First-principles data

PBEsol run on Sr4CuO5 (I4/m) finished: largest single-site spin moment (m_max) = 0.536 μB
WC run on NaMnO2 (P2/c) finished: largest single-site spin moment (m_max) = 3.237 μB [measured: NaMnO2 (C2/m): ordered moment 2.92 μB (for Mn, neutron powder diffraction)]
HSE06 run on Gd3Al5O12 garnet finished: largest single-site spin moment (m_max) = 6.940 μB
HSE06 run on CrSCl (P3m1) finished: largest single-site spin moment (m_max) = 2.851 μB
TASK run on O (P4_2/mnm), under an applied pressure of 4 GPa finished: largest single-site spin moment (m_max) = 0.842 μB
PBEsol run on Fe-langasite Sr3Fe3Si2NbO14, up-up-down spin configuration (remark: doubtful: differences from other cells or methods may come from unequal k-meshes, smearings or other settings) finished: largest single-site spin moment (m_max) = 3.520 μB [measured: Sr3Fe3Si2NbO14 (P321): ordered moment 3.87 μB (for Fe, 1.8 K, neutron powder diffraction)]
PBEsol run on CaReF6 (R-3) finished: largest single-site spin moment (m_max) = 2.349 μB, 50th-percentile optical transition energy = 10.73 eV
B3PW91 run on perovskite TlMnF3, +1% uniaxial strain parallel to [001] finished: largest single-site spin moment (m_max) = 4.605 μB [measured: unstrained TlMnF3 (cubic perovskite, Pm-3m): ordered moment 4.9 μB (for Mn, 4.2 K, neutron diffraction)]